{"formula": "Hf2ZrAl", "sg": "Pmm2", "case": "Al-site Ti, 25% Ti doping", "xc": "r²SCAN", "density of electronic states g(E) within roughly 0.4 eV on either side of the Fermi level [states/eV per atom]": 0.859}
{"formula": "IrSn4", "sg": "Ccce", "case": "(001) surface, 6.3 Å film", "xc": "r²SCAN+SOC", "work function Φ [eV]": 4.3}
{"formula": "HfZr2TiO8", "sg": "Cmm2", "xc": "PBE", "calculated largest energy gap near the Fermi level [eV]": 2.566, "calculated energy separation between the highest filled and lowest empty states [eV]": 2.566}
{"formula": "MoVS4", "sg": "P-6m2", "case": "neutral vacant S site (next to 3 V), 24-atom supercell", "xc": "PBE+D3(BJ)", "average nearest-neighbor outward relaxation at the defect site [Å]": 0.187, "maximum host-atom displacement [Å]": 0.516}
{"formula": "CoNiCuAl3", "sg": "Amm2", "case": "(010)-oriented surface, 4.1 Å thick", "xc": "vdW-DF-cx", "work function Φ [eV]": 4.6}
{"formula": "CoFe", "sg": "R-3m", "xc": "PBEsol", "volume per atom [Å^3/atom]": 11, "lab value": "CoFe (Pm-3m): volume 11.66 Å³/atom (diffraction)"}
{"formula": "MoP2", "sg": "C2/m", "xc": "LDA", "density of electronic states g(E) within roughly 0.2 eV on either side of the Fermi level [states/eV per atom]": 0.242}
{"formula": "Hf2S", "sg": "P63/mmc", "case": "neutral C in an interstitial position, 24-atom supercell", "xc": "PBEsol", "maximum host-atom displacement [Å]": 0.102}
{"formula": "ZnAl", "sg": "R-3m", "case": "(11-20)-oriented surface, 7.2 Å thick", "xc": "WC", "remark": "doubtful: the k-mesh, or the interpolation on it, may be too coarse", "density of electronic states g(E) within roughly 0.2 eV on either side of the Fermi level [states/eV per atom]": 0.401}
{"formula": "Cu2InScO4", "sg": "P-3m1", "case": "(11-20) surface, 4.9 Å film", "xc": "SevenNet-l3i5 (machine-learned potential)", "surface energy γ [J/m2]": 0.9}
{"formula": "PdPtTe4", "sg": "C2/m", "xc": "LAK", "density of electronic states g(E) within roughly 0.4 eV on either side of the Fermi level [states/eV per atom]": 0.402}
{"formula": "Ru3TiAl2", "sg": "P-3m1", "xc": "PET-OMat-S (machine-learned potential)", "E_form [eV per atom]": -0.7}
{"formula": "In6Te3Se2S", "sg": "Cm", "case": "atomically thin sheet, 1L", "xc": "PBE+D3(BJ)", "remark": "doubtful", "electron affinity χ [eV]": 4.1}
{"formula": "Sr2NCl", "sg": "R-3m", "case": "neutral Cl vacancy, under +1% of biaxial strain in the (0001) plane, 28-atom cell", "xc": "PBEsol", "average nearest-neighbor outward relaxation at the defect site [Å]": -0.005, "maximum host-atom displacement [Å]": 0.010}
{"formula": "Hf2SnSiO8", "sg": "I-4m2", "xc": "HSE06@PBE", "calculated band gap [eV]": 5.3}
{"formula": "W3GeSi5", "sg": "Fmm2", "xc": "PW91", "calculated band gap [eV]": 0.0}